PET-OMat-S (machine-learned potential) run on Hf2TiW3C2 in P3m1 finished: atomic volume = 15.0 A^3/atom
HSE06+D3 run on C20H24N4O10 in P-1, at 1.5 GPa finished: atomic volume = 8.5 A^3/atom [experiment: C20H24N4O10 (P-1) at ambient pressure: volume 9.40 Å³/atom (90 K, diffraction)]
PET-OMat-S (machine-learned potential) run on intermetallic Mn4NiAl5 in P4/mmm, (100) plane strained biaxially by -1% finished: atomic volume = 12.8 A^3/atom
r2SCAN run on potassium scandium ruthenium oxide (KScRu2O6) in P4/mmm finished: atomic volume = 11.5 A^3/atom
PET-OMat-S (machine-learned potential) run on strontium nickel rhenium oxide (Sr2NiReO6) in Fm-3m finished: atomic volume = 12.6 A^3/atom [experiment: Sr2NiReO6 (I4/m): volume 12.17 Å³/atom (diffraction)]
r2SCAN+D3(BJ)-ATM run on thiourea (CH4N2S) phase VI finished: atomic volume = 10.5 A^3/atom
r2SCAN+D4 run on magnesium silver fluoride (Mg2AgF5) in Cmcm finished: atomic volume = 12.2 A^3/atom
PBEsol run on palladium gold antimonide (PdAuSb2) in P-3m1 finished: atomic volume = 21.7 A^3/atom